Simulation summary

Ba3Sr3La2In8 in I4/mmm / r²SCAN / volume per atom 34.8 Å³ per atom
HgSnBi2 in Fm-3m / PBEsol / volume per atom 27.6 Å³ per atom
Sc4IrCo2 in R-3m / PBEsol / volume per atom 16.9 Å³ per atom
MgZnO2 in Pna2_1 / r²SCAN / volume per atom 11.8 Å³ per atom
InAlS2 in P-1 / AM05 / volume per atom 24.6 Å³ per atom
BaTeSe2 in P4mm / PET-MAD-S 1.6 (machine-learned potential) / volume per atom 31.8 Å³ per atom
SnSb2Te4 in C2/m / rev-vdW-DF2 / volume per atom 32.7 Å³ per atom [experiment: SnSb2Te4 (R-3m): volume 31.94 Å³/atom (diffraction)]
LaYAgAl in F-43m / PBEsol / volume per atom 25.2 Å³ per atom